LDA run on LaCu5 (space group F-43m), neutral H interstitial (H_{i}), 24-atom cell finished: density of electronic states g(E) within roughly 0.4 eV on either side of the Fermi level = 0.424 states/eV per atom
PBEsol run on paramontroseite VO2 (space group Pnma), (100) surface, 9.3 Å film finished: net magnetization = 0.33 μB per atom
PBEsol run on RbUO3 (space group Pm-3m), Na-on-Rb substitution (Na_{Rb}), 1 in 8 finished: lattice parameter along the a axis = 4.304 Å, mean dopant-site bond length (CN = 12) = 3.013 Å, lattice volume change on a per-atom basis = -0.488 %
r2SCAN+rVV10 run on MgLa2CoC (space group P4/mmm), Fe-on-Co substitution (Fe_{Co}), 1 in 6 finished: substitution energy E_sub = 0.43 eV
r2SCAN+rVV10 run on Co4Ni5 (space group I4/mmm), (001) surface, 5.2 Å film finished: WF = 4.75 eV
LDA run on SrTiO3 (space group Imma), N-on-O substitution (N_{O}) (5-fold site), 16.7% N finished: net μ_spin per cell = 0.982 μ_B, largest on-site spin moment = 0.782 μ_B
r2SCAN run on Ti4AgCu3Al4 (space group Amm2), neutral Al on the Ti site (Al_{Ti}) (next to 1 Ag, 5 Al, 6 Cu and 4 Ti), 36-atom cell, from the pure elements finished: formation energy E_f = 0.75 eV
HSE06 run on cinnabar-type HgTe, Ge-on-Te substitution (Ge_{Te}), 16.7% Ge finished: theoretical largest gap near EF = 0.477 eV, theoretical ε(lowest unoccupied) − ε(highest occupied) = 0.477 eV; vs measured: undoped HgTe (F-43m): band gap = 0 eV (a semimetal, at an unstated temperature)
rev-vdW-DF2 run on MgRh4Ge6(001) surface (space group I-42m), 9.0 Å film (remark: doubtful: it includes the strain energy of another functional's geometry) finished: surface energy γ = 1.37 J m-2
r2SCAN+SOC run on GeSiC(110) surface (space group I41md), 7.1 Å film finished: theoretical E_gap = 0.55 eV
r2SCAN+SOC run on SrLa7(100) surface (space group Immm), 9.2 Å film (remark: doubtful: it includes the strain energy of another functional's geometry) finished: surface energy γ = 0.75 J m-2
PBEsol run on PtSi2 (space group Fm-3m), Zn-on-Pt substitution (Zn_{Pt}), 1 in 16 finished: substitution energy E_sub = 3.43 eV
HSE06+D3 run on GaCl (space group C2/m) finished: volume = 28.7 Å³/atom
revTPSS run on SnGe2Si3N8 (space group Pm), neutral missing N atom (v_{N}) (site 6 of 8), 28-atom cell finished: theoretical ε(lowest unoccupied) − ε(highest occupied) = 0.000 eV
PBEsol run on V4Fe4Ir5(100) surface (space group I4/m), 4.7 Å film (remark: doubtful) finished: density of electronic states g(E) within roughly 0.2 eV on either side of the Fermi level = 1.022 states/eV per atom, degree of spin polarisation around EF = -30.88 %, largest on-site spin moment = 2.744 μ_B
optB88-vdW run on Ta2CN(11-20) surface (space group P-6m2), 5.9 Å film finished: theoretical E_gap = 0.00 eV
HSE06 run on Ta4Mo3 (space group P6/mmm) finished: theoretical E_gap = 0.00 eV
r2SCAN run on Sc3Pt7Si4 (space group P-1), neutral Sc on the Pt site (Sc_{Pt}) (next to 2 Si), 28-atom cell finished: density of electronic states g(E) within roughly 0.4 eV on either side of the Fermi level = 0.445 states/eV per atom
optPBE-vdW run on CuMn2InSe4 (space group I-42m), neutral Mn on the Se site (Mn_{Se}), 32-atom cell (remark: doubtful: the moment doesn't fit the electron count, so bands are partly filled on this k-mesh) finished: net μ_spin per cell = 4.338 μ_B, largest on-site spin moment = 4.044 μ_B
HSE06 run on Ca2MgPt4Sn3 (space group P-4m2), neutral Sn self-interstitial (Sn_{i}), 30-atom cell, from the pure elements (remark: doubtful: it includes the strain energy of another functional's geometry) finished: formation energy E_f = 2.31 eV
PBEsol run on Ti5Ga11 (space group P4mm) finished: density of electronic states g(E) within roughly 0.4 eV on either side of the Fermi level = 0.407 states/eV per atom
r2SCAN run on Ta2Mo5(0001) surface (space group R-3m), 12.8 Å film finished: theoretical E_gap = 0.00 eV
PBEsol run on Sr2MgPt2Sn3(010) surface (space group Cm), 8.8 Å film finished: surface energy γ = 0.97 J m-2
r2SCAN run on Cu3SbTeS3 (space group Cm) finished: volume = 21.3 Å³/atom
PBEsol run on Sc2Mo2C3(001) surface (space group C2/m), 5.2 Å film finished: surface energy γ = 2.26 J m-2
r2SCAN run on MoRu4Co (space group P-6m2), (11-20) surface, 5.4 Å film finished: surface energy γ = 2.99 J m-2
evGW0@r2SCAN run on Sn3S4Se2 (space group R3), sheet, 1 layer finished: theoretical smallest valence-to-conduction band gap at the same k-point = 3.481 eV
HISS run on MnPbTeO6 (space group P312) (remark: not the ground state) finished: net magnetization = 0.33 μB per atom
r2SCAN run on Cu3Al4 (space group R-3m), Sn-on-Al substitution (Sn_{Al}) (next to 6 Al and 6 Cu), 2.78% Sn finished: density of electronic states g(E) within roughly 0.4 eV on either side of the Fermi level = 0.305 states/eV per atom
optB88-vdW run on cubic BaNbO3 (remark: doubtful: the k-mesh, or the interpolation on it, may be too coarse) finished: density of electronic states g(E) within roughly 0.4 eV on either side of the Fermi level = 0.301 states/eV per atom
LDA run on Mg3Rh2NiIn3 (space group P-62m), neutral Ni-on-Rh antisite, 27-atom cell, from the pure elements (remark: doubtful: it includes the strain energy of another functional's geometry) finished: formation energy E_f = 0.87 eV
HSE06 run on Ba2SrGa(110) surface (space group P4/mmm), 11.6 Å film (remark: doubtful: it includes the strain energy of another functional's geometry) finished: surface energy γ = 0.39 J m-2